First-principles data

ZrO2 in Pca21 by rigid-ion Morse (force field) → volume 11.4 Å³ per atom [experimental value: volume 11.28 Å³/atom (diffraction)]
AlBiY2O6 in No. 225 by DFT-PBE → volume 13.5 Å³ per atom
violarite (FeNi2S4) in Fd-3m, -1.5% biaxial strain in the (111) plane by DFT-PBEsol → volume 13.9 Å³ per atom [experimental value: unstrained FeNi2S4 (Fd-3m): volume 15.14 Å³/atom (diffraction)]
BST50 in No. 25, at 3 GPa by DFT-PBEsol → volume 12.0 Å³ per atom